Computed values

r²SCAN0 run on L21 Co₂MnSi (remark: in its own antiferromagnetic order) finished: net magnetization = 0.00 μ_B/atom [observed: saturation moment per atom = 1.25 μB (L2_1 Heusler)]
rev-vdW-DF2 run on YBCO-124 (Ba2YCu4O8) finished: a-axis length = 3.890 Å, unit-cell edge length b = 27.043 Å, unit-cell parameter c = 3.844 Å [observed: a = 3.871, b = 27.231, c = 3.84 Å (295 K, diffraction, on the paper's own axes)]